Calculated properties

* Zn4GeSiO8 (space group I-4): SevenNet-l3i5 (machine-learned potential) volume per atom 12.2 Å³ per atom
* chromium tribromide, two-dimensional structure, biaxially strained in plane by +1.5%: HSE06 hybrid DFT max. atomic spin moment ms 3.001 μB
* cubic VFe (space group Pm3̄m): DFT (PBEsol) net magnetization 0.38 μ_B/atom; vs experiment: saturation moment per atom = 0.41 μB (saturation magnetisation)
* SnGe2N4 (space group Imma), -1% biaxial strain in the (001) plane: r2SCAN+rVV10 volume per atom 10.8 Å³ per atom
* monoclinic B₁₂GeC₂ (space group Cm), -2.4% uniaxial strain parallel to [001]: PET-MAD-S 1.6 (machine-learned potential) volume per atom 8.0 Å³ per atom
* HfSn (space group P213): DFT-LDA density of states N(E) averaged over approximately EF ± 0.2 eV 0.846 states/eV per atom
* rhombohedral bismuth telluride (space group R3̄m): HSEsol calculated bandgap energy 0.50 eV; vs experiment: band gap = 0.17 eV (rhombohedral tetradymite)
* monoclinic Cd₄S₃Se (space group Pm): DFT (PBE) orientationally averaged effective hole mass (harmonic average) 0.292 mₑ
* ZrSiN2O (space group P21): DFT (PBE) lowest ω_opt(Γ) (< 0 if imaginary) 119.8 1/cm, mean clamped-ion dielectric constant 4.244, n_avg (long-wavelength limit, mean over directions) 2.060
* trigonal CdZnSSe (space group P3m1), (0001) biaxial strain, ε∥ = +1.5%, ε⊥ = 0: r2SCAN meta-GGA orientationally averaged effective hole mass (harmonic average) 0.389 mₑ, energy relative to the unstrained structure 3.976 meV atom⁻¹, half-trace of the in-plane stress tensor (compression negative) 1.915 GPa
* cubic Hf₃NbO₈ (space group Pm3̄m), (001) biaxial strain, ε∥ = +3%, ε⊥ = 0: r2SCAN meta-GGA mean nearest-neighbour (NN) spacing 2.216 Å, d_min(Hf–first shell) 2.216 Å, first-shell Hf bond distance (max.) 2.220 Å
* orthorhombic Ag₃Sn, under biaxial strain of +0.8% in the (001) plane: DFT (PBEsol) (remark: doubtful: the k-mesh, or the interpolation on it, may be too coarse) density of states N(E) averaged over approximately EF ± 0.2 eV 0.252 states/eV per atom